First-principles data

Formula	Symmetry	Case	Theory	Volume [Å³ per atom]	measured
Pb7CdSn8Te16	Cm	no spin	HSEsol	32	-
K$_3$Mn$_2$O$_8$	R$\bar{3}$m	-	r2SCAN meta-GGA	15	-
V6MnGe	Pmna	-	r2SCAN meta-GGA	13	-
CoFe$_4$Si	P4/mmm	-	r2SCAN meta-GGA	11	-
NiSbY	F$\bar{4}$3m	-	r2SCAN meta-GGA	21	volume 20.96 Å³/atom (diffraction)
Ca$_5$Ge$_3$O	I4/mcm	-	r2SCAN meta-GGA	24	-
FP$_5$Sr$_8$	P1	-	r²SCAN+rVV10	28	-
InS$_3$Si	P$\bar{3}$1m	-	HSE06+D3	21	-
Y2Hf2O7	Imm2	no spin	r2SCAN meta-GGA	13	-
AsC$_8$La$_8$Zn$_7$	Cm	-	r2SCAN meta-GGA	20	-
Lu24Cu7CoO48	P-1	-	r²SCAN+U	12	-
HgS$_4$Zn$_3$	I$\bar{4}$2m	-	r²SCAN+rVV10	21	-